DFT results

r2SCAN meta-GGA predicts that the (001) surface of Ni6AuZn5 (P2/m) (18.7 Å film) has an avg. NN distance r_NN of 2.472 angstrom, a distance between the top and bottom atomic planes of the slab of 16.93 angstrom and a shortest nearest-neighbor distance of 2.436 angstrom.
HSE06 hybrid DFT predicts that Ni4Bi2Sb2As3P (P1) has a density of electronic states g(E) within roughly 0.4 eV on either side of the Fermi level of 0.264 states/eV per atom.
HSE06 hybrid DFT gives a (10-10)-oriented surface of K2Pb2Ge2O7 (P-3) (t_film = 15.0 Å) a theoretical band gap E_g of 3.80 eV.
PET-MAD-S 1.6 (machine-learned potential) predicts that YAu4Zn3 (R-3m) (remark: without LO-TO splitting) has a top zone-centre optical mode of 172 1/cm.
r2SCAN meta-GGA predicts that a neutral H interstitial in GeSi13 (C2) (56-atom cell, Ge-rich growth conditions) (remark: doubtful: it includes the strain energy of another functional's geometry) has an E_form of 1.68 eV.
HSE06 hybrid DFT predicts that a neutral In antisite on the Sb site in Pd6InSb (P4/mmm) (32-atom supercell, referenced to the pure elements) (remark: doubtful: it includes the strain energy of another functional's geometry) has an E_form of 0.08 eV.
r2SCAN meta-GGA gives a neutral missing S atom (next to 2 Fe, 1 Rh and 1 S) in FeRhS4 (P21/c) (simulation box of 24 atoms) a density of electronic states g(E) within roughly 0.4 eV on either side of the Fermi level of 0.419 states/eV per atom.
rVV10 predicts that a sheet of Ti2STe3 (Pm) (2 layers) has a density of electronic states g(E) within roughly 0.2 eV on either side of the Fermi level of 0.421 states/eV per atom.
OFR2 gives Hf3Ti3CoSb2 (P-62m) a density of electronic states g(E) within roughly 0.4 eV on either side of the Fermi level of 0.820 states/eV per atom.
HSE06 hybrid DFT predicts that MgCd3SeTe3 (Pm) has a directional harmonic mean hole mass ⟨1/m_h*⟩⁻¹ of 0.282 m_0 and a formation energy referenced to the Amm2 phases of Cd4SeTe3 and Mg4SeTe3 of 0.928 meV per atom.
HISS gives a (010)-oriented surface of In2AlSb3 (Pmmn) (t_film = 11.7 Å) (remark: doubtful: it includes the strain energy of another functional's geometry) a surface energy σ of 0.38 J/m².
HSE06 hybrid DFT gives tetragonal YNbO4 (I41/a) a theoretical band gap E_g of 5.58 eV. When YNbO4 (C2/c) is measured, the optical gap is 4.4 eV (at an unstated temperature, from Tauc plots of transmittance, on a single crystal).
r2SCAN-L gives W substituting for Ti (site 3 of 3) in Ti5RhPd4 (P4/mmm) (1 in 20) (remark: doubtful: it includes the strain energy of another functional's geometry) a substitution energy E_sub of 1.41 eV.
PET-OMat-S (machine-learned potential) gives PtNi8 (I4/mmm) an enthalpy of formation of -0.03 eV atom⁻¹.
MACE-MPA-0 (machine-learned potential) gives InNbO4 (P2/c) a cell volume per atom of 12.6 Å³/atom. In experiments on InNbO4 (P2/c), the volume is 11.96 Å³/atom (diffraction).
M06-SX predicts that MgCd3Sn2O8 (Pm) has a theoretical maximum bandgap in the neighbourhood of the Fermi energy of 2.909 eV and a theoretical energy of the lowest unoccupied state relative to the highest occupied state of 2.909 eV.